According to AM05, PdPt3 (No. 65) (+0.5% [100] uniaxial strain) has a calculated band gap of 0.00 eV.
According to HSE06@PBE, HfO6Pb2Sn (No. 160) (remark: doubtful: the step to a band edge, which was taken from another method's bands, may not hold here) has a calculated band gap of 4.49 eV.
According to PBE0@PBE, CaHf2O6Pb (No. 123) has a calculated band gap of 5.16 eV.
At the HSE06@PBE level, Ca3SSe2 (P-6m2) (P-6m2 order with 19% unlike pairs) shows a calculated band gap of 3.03 eV.
At the PBEsol level, cassiterite (tin dioxide) (sheared by +1.2% between the [100] and [001] axes) shows a calculated band gap of 0.88 eV. Experimentally, unstrained SnO2 (tetragonal, P42/mnm) has a band gap of 3.6 eV.
According to HSE06@PBE, C2Si (No. 156) (-3.6% (0001) biaxial strain) has a calculated band gap of 1.72 eV.
At the PBE level, LaPbTi (No. 194) shows a calculated band gap of 0.00 eV.
According to PBE+D3, Al5As5In2P2 (No. 160) has a calculated band gap of 0.85 eV.
At the r²SCAN+D3(BJ)-ATM level, β-InSe (P63/mmc) (-4.5% biaxial strain in the (0001) plane) shows a calculated band gap of 1.73 eV. In the lab, unstrained InSe (P63/mmc) shows a band gap of 1.28 eV.
According to PBEsol, Al2GaInN4 (No. 6) has a calculated band gap of 1.83 eV.
At the BLYP level, ZrNb2N3 (Immm) (-2.4% biaxial strain in the (100) plane) shows a calculated band gap of 0.00 eV.
According to PBEsol, MoReS4 (Cm) has a calculated band gap of 0.00 eV.
According to HSE06@PBE, AgBiCl2Te (No. 63) has a calculated band gap of 2.53 eV.
According to SCAN, O9Pb3Ti2Zr (No. 123) has a calculated band gap of 1.98 eV.
At the PBEsol level, AlInN2 (No. 156) (+2% (10-10) biaxial strain) shows a calculated band gap of 0.67 eV. As measured, Al0.5In0.5N (alloy, wurtzite, P63mc) has an optical gap of 2.56 eV (film, sputtered on sapphire, degenerate n-type 10^20-10^21 cm-3, Burstein-Moss shifted).
At the PBE level, InGaAl2S6 (P-3m1) shows a calculated band gap of 0.98 eV.
At the PBEsol0 level, BiI6K2Rb (No. 225) shows a calculated band gap of 4.19 eV.
According to PBE0@PBE, AlAs2B (No. 160) (-1.5% [0001] uniaxial strain) has a calculated band gap of 1.81 eV.
At the HSE06 level, spinel manganese chromite shows a calculated band gap of 3.71 eV. When MnCr2O4 (Fd-3m) is measured, the band gap is 2.5 eV (single crystal, 10 K, optical conductivity onset from reflectivity).
At the HSE06@PBE level, As4Ga5Sb (No. 8) shows a calculated band gap of 0.86 eV.
According to HSE06@PBE, SnGe3Se4 (Pm) (+2% uniaxial strain along [100]) has a calculated band gap of 1.12 eV.
According to PBE, cubic CaTiO3 (Pm-3m) has a calculated band gap of 1.89 eV. When CaTiO3 (Pnma) is measured, the band gap is 3.5 eV (powder).
According to HSE06@PBE, high-temperature tetragonal niobium oxyphosphate (sheared by +4.5% between the [001] and [100] axes) has a calculated band gap of 5.32 eV.
At the LDA level, LiRb5Se3 (No. 189) (under 2 GPa pressure) shows a calculated band gap of 1.16 eV.
At the r²SCANh level, AlGa4InN6 (No. 156) shows a calculated band gap of 1.93 eV.
According to PBEsol, Al2AsIn2PSb2 (No. 25) (remark: doubtful: the gap is so narrow that the bands may be crossed or inverted) has a calculated band gap of 0.06 eV.
At the HSE06@PBE level, AsAu2O8P (No. 5) shows a calculated band gap of 3.51 eV.
At the GW (G0W0@PBE) level, rutile (titanium dioxide) shows a calculated band gap of 3.06 eV. In experiments on it, the band gap is 3.0 eV (rutile, bulk).
According to PBE, SSn2Te (No. 6) (+0.75% (010) biaxial strain) has a calculated band gap of 0.00 eV.
At the HSE06@PBE level, rutile-type BeF2 (P42/mnm) shows a calculated band gap of 11.53 eV.
According to PBEsol, CFTS (Cu2FeSnS4) (No. 42) (under uniaxial strain of +1.5% in the [100] direction, other dimensions fixed) has a calculated band gap of 0.00 eV. Experimentally, unstrained Cu2FeSnS4 (tetragonal stannite, I-42m) has a band gap of 1.39 eV (powder, UV-Vis-NIR absorption).
At the r²SCAN+rVV10 level, orthorhombic lithium indium diselenide (-2% (010) biaxial strain) shows a calculated band gap of 2.19 eV. When unstrained LiInSe2 (Pna21) is measured, the band gap is 2.83 eV (300 K, UV-vis-NIR transmission).